DFT results

1. α-PbO2-type O2Sn [Pbcn]: PET-OMat-S (machine-learned potential) K_0 167 GPa; vs observed: bulk modulus 208 GPa (powder, X-ray diffraction in a diamond anvil cell)
2. Ge4Pb3Sn [P-43m]: MACE-MPA-0 (machine-learned potential) K_0 32 GPa
3. MgBeSe2 [P63mc]: DFT (PBE) K_0 55 GPa
4. AlCo [Pm-3m], with the lattice vectors of TiCo: r2SCAN meta-GGA K_0 62 GPa; vs observed: unstrained AlCo (CsCl type, Pm-3m): bulk modulus 162 GPa
5. L12 TaIr3 [Pm-3m]: r2SCAN+SOC K_0 348 GPa
6. HgCd3S2Se2 [Pmm2]: PBEsol+D3(BJ) K_0 62 GPa
7. zinc-blende GaP: PBE+D3 K_0 82 GPa; vs observed: bulk modulus 88.2 GPa (zincblende, ultrasonic)
8. Al3AsP2 [P3m1]: GFN1-xTB (tight binding) K_0 69 GPa